First-principles data

In2SeS (P-3m1) by revPBE+D3(BJ) → average volume per atom 27.3 Å^3/atom
ZrTiO$_4$ (001) surface (No. 4), 10.3 Å thick film by r2SCAN → valence band maximum below the vacuum level 4.43 eV
PtNiAl2 (Pmmm) by PBEsol → calculated energy gap 0.00 eV
LiMnAs (P4/nmm) by LDA (remark: not the ground state) → DOS near E$_F$ (about ±0.2 eV) 0.569 states/eV per atom, spin polarization near the Fermi level -26.67 %, maximum site-projected spin moment 1.514 μB [experimental value: LiMnAs (tetragonal, antiferromagnetic, P4/nmm): ordered moment = 3.72 μB (for Mn, 1.6 K, neutron powder diffraction)]
MgCdTe2 (R3m) by GLLB-SC → calculated direct gap E$_g$,dir 2.237 eV
HgZnS2 (R3m), neutral Zn-on-Hg antisite, 28-atom cell by PBE → average outward displacement of the defect's nearest neighbors -0.183 Å, maximum atomic displacement in the host lattice 0.212 Å
TiGeSi (No. 22) by PBEsol → length of lattice vector a 4.881 Å, cell parameter along the b axis 8.366 Å, unit-cell edge length c 8.627 Å, crystallographic density D$_x$ 5.604 g/cc, mean nearest-neighbour (NN) spacing 2.573 Å, minimum distance between any two atoms 2.573 Å
ZnCdSe$_2$ (No. 160) by PBEsol → calculated energy gap 0.60 eV [experimental value: ZnCdSe2 (alloy, F-43m): band gap = 2.1 eV (experimental value quoted from Adachi's 2009 compilation)]
Sn$_3$GeTe$_3$SSe$_4$, nanosheet by PBEsol → formation energy -0.15 eV/atom
monoclinic ZnWO$_4$ (010) surface, 17.5 Å thick film by HSE06@PBE → electron affinity (EA) 3.72 eV
HgZnSeTe (11$\bar{2}$0) surface (No. 160), 6.6 Å thick film by PBE+D4 (remark: doubtful: it includes the strain energy of another functional's geometry) → surface energy per unit area 0.30 J m-2
Pd$_2$GeSi (001) surface (No. 4), 16.1 Å thick film by PBE (remark: doubtful: the cells may differ in a second way, such as a distortion that only some of them made, so their differences needn't come from the stated change) → WF 4.58 eV
ZnSe, (10$\bar{1}$0)-oriented slab, thickness of about 10 Å, with substitution of the outermost Se by O by PBE+D3(BJ) → valence band maximum below the vacuum level 5.48 eV
half-Heusler LiMgAs, neutral missing Mg atom, 48-atom supercell, elemental reference states by PET-OMat-S+D3(BJ) (machine-learned potential) → energy of formation 3.59 eV
Ga2CS (R3m), (11-20) surface, 5.3 Å film by PBE → electron affinity (EA) 4.42 eV
Sn2SiGe (Imm2) by PBE → formation energy 0.11 eV/atom
AgCdSb (No. 216), substitutional Si on the Sb site, 1/8 substitution by PBE → DOS near E$_F$ (about ±0.4 eV) 0.348 states/eV per atom
tetragonal BaTiO$_3$ (No. 99) by PBE → average volume per atom 13.5 Å^3/atom [experimental value: volume = 12.81 Å³/atom (298 K, diffraction)]
Rb$_2$CaH$_4$ (001) surface (No. 139), 21.9 Å thick film by PBEsol → electron affinity (EA) 1.04 eV
GeSiC$_2$ (No. 115), substitutional Sb on the Ge site, 1/8 substitution by r2SCAN → substitution energy 3.14 eV
perovskite CaRuO$_3$ (100) surface, 8.3 Å thick film by PBEsol → surface energy per unit area 1.40 J m-2
HfZrTiN$_3$ (No. 44), substitutional C on the N site (site 1 of 3), with 6.67% carbon by PBEsol → length of lattice vector a 3.141 Å, cell parameter along the b axis 4.449 Å, unit-cell edge length c 9.416 Å, average distance from the dopant site to its 6 nearest neighbors 2.204 Å, volumetric strain based on volume per atom 0.540 %
BiSb$_3$Se$_3$Te$_3$ (No. 8), nanosheet, 2-layer by PBE+D3(BJ) → mean nearest-neighbour (NN) spacing 2.872 Å, out-of-plane distance between the outermost atoms 17.23 Å, avg. interlayer spacing 9.813 Å
Au, (111)-oriented slab, thickness of about 12 Å, with substitution of the outermost Au by Pd by PBE (remark: doubtful) → DOS near E$_F$ (about ±0.2 eV) 0.566 states/eV per atom